{"formula": "Ti2SrCaO6", "sg": "P4mm", "xc": "rigid-ion Morse (force field)", "remark": "doubtful", "cell volume per atom [Å³/atom]": 11.7}
{"formula": "Ge3Si", "sg": "C2/m", "case": "+1.6% biaxial strain in the (100) plane", "xc": "PET-OMAD-S (machine-learned potential)", "cell volume per atom [Å³/atom]": 22.5}
{"formula": "hexagonal GaN", "case": "-1.5% biaxial strain parallel to (0001)", "xc": "PBE+D3(BJ)", "cell volume per atom [Å³/atom]": 11.4, "measured": "unstrained GaN (P63mc): volume 11.52 Å³/atom (diffraction)"}
{"formula": "PdCs2I2F4", "sg": "C2/m", "case": "+1.2% biaxial strain parallel to (010)", "xc": "GGA-PBE", "cell volume per atom [Å³/atom]": 32.5}